We ran PBEsol on orthorhombic Mo₅B₆ in Cmmm (+1% biaxial strain parallel to (010)) and found that its lattice parameter a is 3.097 Å, its unit-cell parameter b is 22.12 Å, its lattice constant c is 3.164 Å, its calculated density is 8.347 g/cc, its mean nearest-neighbor separation is 2.047 Å and its minimum first-shell coordination distance d_min of Mo is 2.282 Å.
We ran r2SCAN on trigonal Mo₂TiSn₂S₁₀ in P3̄m1 and found that its DOS within ~0.4 eV of EF is 0.330 states/eV per atom.
When wurtzite AlN in P6₃mc (+2% strain applied along the [0001] axis) is calculated with GLLB-SC, the CBM effective mass is 0.31 m₀.
When brookite TiO₂ (+1.2% biaxial strain parallel to (001)) is calculated with GFN1-xTB (tight binding), the energy relative to the unstrained structure is 2.378 meV per atom and the mean biaxial stress (tension positive) is 3.227 GPa.
We ran PBE on cubic perovskite HfBaS₃ and found that its energy per atom referenced to the P4mm structure is 0.00 meV per atom.
When BaCoSnTe4 in I-4 is calculated with PBE, the largest atomic spin magnetic moment is 2.062 μB.
Experiment gives unstrained LiInTe2 (chalcopyrite, I-42d) a band gap of 1.46 eV. We ran B3LYP on LiInTe2 in P3m1 (+1.5% biaxial strain in the (0001) plane) and found that its calculated smallest direct gap is 0.921 eV.
When tetragonal Pb₄BeSSe₄ in I4mm (pressurized to 1.5 GPa) is calculated with rev-vdW-DF2, the lattice parameter a is 4.221 Å, the lattice constant c is 29.01 Å, the calculated density is 7.618 g/cc, the mean nearest-neighbor separation is 2.630 Å, the minimum first-shell coordination distance d_min of Se is 2.239 Å and the d_max from Se to its first coordination shell is 2.991 Å.
When CsCl-type AuCs (uniaxial [110] strain of +2%, laterally clamped) is calculated with PBE, the energy relative to the unstrained structure is 0.907 meV per atom and the applied uniaxial stress (σ > 0 for tension) is 0.338 GPa.
As measured, GaAs (F-43m) has a volume of 22.59 Å³/atom (diffraction). We ran SevenNet-0 (machine-learned potential) on zinc-blende GaAs in F-43m and found that its average volume per atom is 23.8 A^3/atom.
We ran r2SCAN on GeSi5N8 in Pm (-2% biaxial strain in the (010) plane) and found that its lattice parameter a is 7.509 Å, its unit-cell parameter b is 2.960 Å, its lattice constant c is 7.529 Å, its calculated density is 3.718 g/cc, its mean nearest-neighbor separation is 1.715 Å and its minimum first-shell coordination distance d_min of Si is 1.692 Å.
Experimentally, unstrained MoMgSr2O6 (I4/m) has a band gap of 2.7 eV (powder, diffuse reflectance). We ran r2SCAN+D3(BJ) on tetragonal MoMgSr₂O₆ (-1.2% strain applied along the [100] axis) and found that its calculated VBM–CBM gap is 2.59 eV.
When orthorhombic Ni₂Pd₃Co in Amm2 (+3% biaxial strain parallel to (001)) is calculated with TPSS, the net spin moment is 0.74 μB/atom.
When orthorhombic NiPtFe₂ in Pmmm (-1.2% strain applied along the [010] axis) is calculated with LDA, the DOS within ~0.2 eV of EF is 0.712 states/eV per atom, the mean Fermi velocity ⟨vF⟩ is 3.635 10⁵ m/s, the degree of spin polarisation around EF is -31.39 % and the largest atomic spin magnetic moment is 2.572 μB.
We ran r2SCAN+rVV10 on trigonal PtSb₂ in P3̄m1 and found that its DOS within ~0.4 eV of EF is 0.454 states/eV per atom.
We ran PBE+D3(BJ) on CdI2-type HfS₂ (+3% biaxial strain parallel to (0001)) and found that its energy relative to the unstrained structure is 18.98 meV per atom and its mean biaxial stress (tension positive) is 4.581 GPa.